Formula	Symmetry	experimental value	Method	Remark	Volume [Å³/atom]
fluorite-type CoSi2	-	volume = 12.87 Å³/atom (diffraction)	DFT-PBEsol	-	12.5
AgIO3	Pca21	volume = 15.94 Å³/atom (diffraction)	B3LYP	-	17.8
hexagonal Co3 V1	P6_3/mmc	Co3 V1 (P6/mmm): volume = 11.21 Å³/atom (diffraction)	optB88-vdW	-	10.8
MnP-type PtGe	Pnma	volume = 16.08 Å³/atom (diffraction)	optB86b-vdW	-	16.6
orthorhombic F1 O5 Pb1 Se1 V1	Pbca	volume = 14.46 Å³/atom (293 K, diffraction)	B3LYP	-	15.5
TmZn	Pm-3m	volume = 21.70 Å³/atom (diffraction)	r²SCAN+rVV10	-	20.9
hexagonal WC	P-6m2	volume = 10.38 Å³/atom (300 K, diffraction)	B3LYP	-	10.6
La3CuGeSe7	P63	volume = 25.46 Å³/atom (diffraction)	rev-vdW-DF2	-	25.4
211 MAX phase Ti2AlC	-	-	r²SCAN+rVV10	-	13.8
orthorhombic K3 S4 Sb1	Cmc2_1	volume = 29.12 Å³/atom (diffraction)	revPBE+D3	-	27.9
monoclinic Mn1 O4 W1	P2/c	volume = 11.53 Å³/atom (diffraction)	HSE06+D3	D3 may have made this false	11.3
bytízite (Cu3SbSe3)	-	volume = 20.70 Å³/atom (diffraction)	revPBE	-	22.0
orthorhombic O3 Se1 Zn1	Pbca	volume = 13.40 Å³/atom (diffraction)	optB86b-vdW	-	13.4
cubic CaZrO3	Pm-3m	volume = 12.99 Å³/atom (diffraction)	HSE06+D3	-	13.5
triclinic O11 Pb2 Se2 V2	P-1	volume = 14.04 Å³/atom (293 K, diffraction)	DFT-PBE	-	14.9
B2 LaAg	-	volume = 26.58 Å³/atom (diffraction)	DFT-r2SCAN	-	27.9
tetragonal B2 C1 Lu1 Ni2	I4/mmm	-	MS2	-	10.3
wurtzite CuH	-	volume = 8.36 Å³/atom (diffraction)	DFT-PBE	-	8.1
MgCu2 Laves phase	-	volume = 14.42 Å³/atom (diffraction)	DFT-r2SCAN	-	14.1
rocksalt RbF	-	volume = 22.43 Å³/atom (diffraction)	AM05	-	23.0
monoclinic In1 Rb1 S2	C2/c	volume = 29.33 Å³/atom (diffraction)	rev-vdW-DF2	-	29.7
orthorhombic Ba2 In2 Se5	Pbca	volume = 30.57 Å³/atom (diffraction)	DFT-PBEsol	-	30.1
zincblende InP	-	volume = 25.27 Å³/atom (diffraction)	r²SCAN+rVV10, at 300 K with vibrations	-	25.6
orthorhombic O18 Pb2 Se5 V3	Pnma	volume = 14.74 Å³/atom (293 K, diffraction)	r²SCAN+rVV10	-	14.3
orthorhombic Ba1 O5 Sm2 Zn1	Pnma	volume = 14.59 Å³/atom (diffraction)	r²SCAN+D4	-	14.5
orthorhombic B4 Mg1	Pnma	volume = 9.04 Å³/atom (diffraction)	vdW-DF2	-	9.1
rock-salt VN	Fm-3m	volume = 8.77 Å³/atom (diffraction)	r²SCAN+rVV10	-	8.9
wolframite InTaO4	-	volume = 11.98 Å³/atom (diffraction)	DFT-PBE	-	12.5
rocksalt KI	-	volume = 43.78 Å³/atom (diffraction)	DFT-r2SCAN	-	44.6
K2Au2SnS4	P-1	volume = 26.85 Å³/atom (diffraction)	PBE0	it relaxed far from the starting structure	32.2
pyrite-type RhSe2	Pa-3	volume = 17.84 Å³/atom (diffraction)	MS2	-	18.0
orthorhombic Fe1 K1 O2	Pbca	volume = 15.55 Å³/atom (diffraction)	vdW-DF-cx	-	15.2